Crystal, Space group, Case, Functional, Remark, Result, expt.
TiIr2In, "I4/mmm, no. 139", -, HISS, -, mean atomic volume 15.3 Å3/atom, -
LiThNSe, "R-3m, no. 166", +6.75% shear strain between [11-20] and [1-100], DFT (r2SCAN), -, calculated smallest valence-to-conduction band gap at the same k-point 2.295 eV, -
GaSCl, R3m, -, DSH, -, calculated smallest valence-to-conduction band gap at the same k-point 4.982 eV, -
SrMo2Si2C, P4/mmm, -, DFT-PBEsol, -, mean atomic volume 16.2 Å3/atom, -
HfMo5Ge2, "P-4m2, no. 115", -, PBEsol+DMFT, -, highest long-lived on-site d-electron moment in the paramagnetic (PM) phase 0.114 Bohr magnetons; maximum equal-time d-shell moment 1.755 Bohr magnetons; quasi-particle mass in units of the bare band mass 1.100, -
Ti2ZrS4Se2, "P3m1, no. 156", -, rVV10, -, enthalpy of formation -1.38 eV per atom, -
LaScNi2Al4, "Amm2, no. 38", -, DFT (r2SCAN), -, room-temperature resistivity 67.6 μΩ·cm, -
Ir2In2B, "Immm, no. 71", at 3 GPa, DFT-PBEsol, without LO-TO splitting, ω_max(Γ) 641 cm^-1, -
Ag2PdPt5, "Amm2, no. 38", -, DFT-PBEsol, -, DOS within ~0.4 eV of E_F 1.089 states/eV per atom; VRH shear modulus G 63.75 GPa; Hill-averaged Young's modulus 174.7 GPa; highest Γ-point phonon frequency of the simulation cell 210.6 cm^-1; excess enthalpy over a mechanical mixture of Amm2 Ag3Pt5 and Amm2 Pd3Pt5 -8.349 meV atom⁻¹; Hill-averaged Poisson ratio 0.370, -
Cs3TeO4F, "P-43m, no. 215", -, DFT-PBEsol, without LO-TO splitting, ω_max(Γ) 769 cm^-1, -
BeZn4S5, I-4m2, -, HISS, -, elastic modulus C13 67.92 GPa; elastic modulus C33 125.2 GPa; elastic modulus C44 56.11 GPa; Hill-averaged Poisson ratio 0.288; longitudinal wave velocity of the polycrystalline aggregate 6.047 km s⁻¹; S-wave velocity of the polycrystalline material 3.297 km s⁻¹, -
CdAl4P4Te, "R3m, no. 160", +2% uniaxial strain along [11-20], SevenNet-0 (machine-learned potential), -, mean atomic volume 23.2 Å3/atom, -
Ti3SnO8, "Immm, no. 71", -, PET-MAD-S 1.6 (machine-learned potential), doubtful: the cell and its end members may not have kept one structure, excess enthalpy over a mechanical mixture of P42/mnm TiO2 and P42/mnm SnO2 25.29 meV atom⁻¹, -
MoSiC2, "R3m, no. 160", -, hybrid DFT (HSE06), -, calculated E_gap 0.00 eV, -
ZrAg2In, "P2/m, no. 10", -, hybrid DFT (HSE06), -, wavenumber of the lowest-lying optical phonon at the Brillouin zone centre (negative if imaginary) 31.67 cm^-1, -
BaPdCuGa, R3m, -, hybrid DFT (HSE06), -, DOS within ~0.2 eV of E_F 0.542 states/eV per atom; avg. Fermi velocity v_F 5.942 10⁵ m/s, -
anti-CdI2-type dititanium oxide, -, +1.5% shear strain between [11-20] and [1-100], BEEF-vdW, without LO-TO splitting, ω_max(Γ) 474 cm^-1, -
SrZrNi2, "P4/mmm, no. 123", -, DFT-PBEsol, -, elastic modulus C13 36.37 GPa; elastic modulus C33 144.0 GPa; elastic modulus C44 23.39 GPa; Hill-averaged Poisson ratio 0.293; longitudinal wave velocity of the polycrystalline aggregate 4.379 km s⁻¹; S-wave velocity of the polycrystalline material 2.368 km s⁻¹, -
PdTeO3, "P2_1/m, no. 11", -, DFT (LDA), -, hole effective mass (harmonic mean over directions) 1.512 m_0, -
CsYS2, "P6_3/mmc, no. 194", -, DFT (r2SCAN), -, mean atomic volume 29.1 Å3/atom, -
delafossite CuAlO2, R-3m, -, DFT-PBEsol, without LO-TO splitting, ω_max(Γ) 753 cm^-1, "highest zone-centre phonon = 767 cm⁻¹ (delafossite, powder, Raman spectroscopy)"
W2MoPd, "P4/mmm, no. 123", -, hybrid DFT (HSE06), -, Debye temperature derived from elastic moduli 321.0 K, -
ZrAgGa2, "P4/mmm, no. 123", +1.5% biaxial strain in the (001) plane, sX-LDA, -, DOS within ~0.2 eV of E_F 0.295 states/eV per atom; avg. Fermi velocity v_F 7.450 10⁵ m/s, -
Sr4Au4As3P, Imm2, -1.5% biaxial strain in the (001) plane, MACE-MPA-0 (machine-learned potential), -, mean atomic volume 25.9 Å3/atom, -
Sr4CoAu, P4/mmm, -, DFT-PBEsol, without LO-TO splitting, ω_max(Γ) 139 cm^-1, -
Cs4Br2IClF4, Amm2, -, PET-MAD-S 1.6 (machine-learned potential), -, K_0 19 GPa, -
CaCuNiGa2, "I-4m2, no. 119", -, DFT (r2SCAN), -, ρ_calc 5.842 g/cm^3; mean nearest-neighbour (NN) spacing 2.554 Å; lattice parameter a 4.164 Å; avg. NN distance at the Cu site (4 neighbors) 2.387 Å, -
RuAg3, P-6m2, -, hybrid DFT (HSE06), -, calculated E_gap 0.00 eV, -
Pb2CdO2I2, C2/m, -, DFT (LDA), -, hole effective mass (harmonic mean over directions) 1.129 m_0; VRH shear modulus G 17.45 GPa; Hill-averaged Young's modulus 44.89 GPa; Hill-averaged Poisson ratio 0.286, -
YScGe2O7, C2, -, LDA (VWN), -, calculated smallest valence-to-conduction band gap at the same k-point 4.098 eV, -
Cu2CdSiS3Se, Cm, -, BLYP+U, -, calculated E_gap 0.94 eV, -
Ti4N2AsSb, "P-6m2, no. 187", -, SevenNet-l3i5 (machine-learned potential), doubtful: it relaxed to a cell whose proportions differ from the given one's by over 8%, elastic modulus C44 36.44 GPa; Hill-averaged Poisson ratio 0.345; longitudinal wave velocity of the polycrystalline aggregate 5.614 km s⁻¹; S-wave velocity of the polycrystalline material 2.731 km s⁻¹; Debye temperature derived from elastic moduli 380.0 K, -